Calculated properties

1. Pd5Mn (P-62m, #189): r2SCAN (remark: not the ground state) density of states within about 0.2 eV of the Fermi energy 0.927 states/eV per atom, spin polarisation of the electronic states near the Fermi level -28.91 %, maximum local spin moment 4.313 Bohr magnetons
2. WTiC (Cm, #8): r2SCAN ⟨d_NN⟩ (W site, 3-fold coordination) 2.104 angstrom
3. Nb2HfS6 (P-31m, #162): rVV10 E_f -1.29 eV atom⁻¹
4. YZnAsO (R-3m): HISS theoretical band gap 1.70 eV; vs measured: YZnAsO (P4/nmm): band gap = 1.9 eV (optical)
5. Ca3Al2S6 (R3): PBEsol effective mass of electrons 0.40 m0
6. TiHfAu (P-3m1), on the lattice of TiNbAu: HSE06 density of states within about 0.2 eV of the Fermi energy 0.858 states/eV per atom
7. ordered Cd0.75Hg0.25S0.5Te0.5 (P3m1, #156), uniaxial [0001] strain of +2%, laterally clamped: r2SCAN mean nearest-neighbour (NN) spacing 2.647 angstrom, minimum first-shell distance around Cd 2.565 angstrom, maximum distance from Cd to its first-shell neighbors 2.880 angstrom
8. NiTiGe (Pnma, #62), -1.5% (001) biaxial strain: PET-OMat-S+D3(BJ) (machine-learned potential) lowest zone-centre optic mode frequency (negative when imaginary) 101.6 cm-1